{"formula": "K2PbSnO4", "sg": "P-6m2", "xc": "DFT (PBEsol)", "volume [Å3/atom]": 19.9}
{"formula": "Li7Pt2", "sg": "P-31m", "xc": "DFT (PBEsol)", "volume [Å3/atom]": 15.1}
{"formula": "Nb4Al", "sg": "Fmmm", "case": "+0.75% [001] uniaxial strain", "xc": "DFT (PBEsol)", "volume [Å3/atom]": 17.2}
{"formula": "Pt3Te2", "sg": "R32", "xc": "DFT (r2SCAN)", "volume [Å3/atom]": 21.3}
{"formula": "NbC", "sg": "P-6m2", "xc": "DFT (LDA)", "volume [Å3/atom]": 11.4, "observed": "NbC (Fm-3m): volume 11.16 Å³/atom (diffraction)"}
{"formula": "ordered Ga0.5Al0.5Se0.875S0.125", "sg": "P3m1", "xc": "r2SCAN+D3(BJ)", "volume [Å3/atom]": 24.3}
{"formula": "Pt2Ag5Au5", "sg": "Pmmm", "case": "+1% uniaxial strain along [010]", "xc": "DFT (PBEsol)", "volume [Å3/atom]": 16.5}
{"formula": "NiCoAl2", "sg": "P4/mmm", "xc": "SevenNet-l3i5 (machine-learned potential)", "volume [Å3/atom]": 11.9}
{"formula": "Pb2ZrSnO6", "sg": "P4mm", "xc": "MACE-MPA-0 (machine-learned potential)", "volume [Å3/atom]": 14.7}
{"formula": "Ti4VC2N3", "sg": "R3m", "xc": "GFN1-xTB (tight binding)", "volume [Å3/atom]": 9.0}
{"formula": "GaSCl", "sg": "Amm2", "case": "+1.5% biaxial strain in the (001) plane", "xc": "HSE06+D3", "volume [Å3/atom]": 28.9}
{"formula": "CH5NSe2", "sg": "Pc", "case": "at a pressure of 4 GPa", "xc": "r2SCAN+D3(BJ)", "volume [Å3/atom]": 11.7}
{"formula": "Mn5B2", "sg": "C2/c", "case": "+1% uniaxial strain along [010]", "xc": "CHGNet 0.3.0 (machine-learned potential)", "volume [Å3/atom]": 9.3}
{"formula": "Au5Zn3", "sg": "P4/mmm", "xc": "DFT (PBEsol)", "volume [Å3/atom]": 15.8}
{"formula": "AuMnZrS4", "sg": "Imma", "xc": "DFT (PBEsol)", "volume [Å3/atom]": 19.3}
{"formula": "Sn2MgO3", "sg": "Pmn21", "case": "+1% (001) biaxial strain", "xc": "DFT (PBEsol)", "volume [Å3/atom]": 18.7}
{"formula": "Sc4BiSe3", "sg": "Fmmm", "xc": "DFT (PBEsol)", "volume [Å3/atom]": 21.4}
{"formula": "CrMoC2", "sg": "P-6m2", "xc": "hybrid DFT (HSE06)", "volume [Å3/atom]": 9.1}
{"formula": "Cd3SnZnTe5", "sg": "R3m", "xc": "DFT (PBEsol)", "volume [Å3/atom]": 26.7}
{"formula": "C2H4Sb4", "sg": "Cc", "case": "at a pressure of 1.5 GPa", "xc": "rVV10", "volume [Å3/atom]": 17.4}
{"formula": "HfV2SiC4", "sg": "P3m1", "xc": "DFT (PBEsol)", "volume [Å3/atom]": 11.8}
{"formula": "AgBC4N4", "sg": "P-43m", "case": "+0.8% biaxial strain in the (001) plane", "xc": "DFT (r2SCAN)", "volume [Å3/atom]": 18.9}
{"formula": "cubic SnTe", "case": "-1.6% [001] uniaxial strain", "xc": "rVV10", "volume [Å3/atom]": 33.1, "observed": "unstrained SnTe (Fm-3m): volume 31.45 Å³/atom (diffraction)"}
{"formula": "K2NaYCl6", "sg": "R-3", "case": "-3% (0001) biaxial strain", "xc": "DFT (r2SCAN)", "volume [Å3/atom]": 28.1}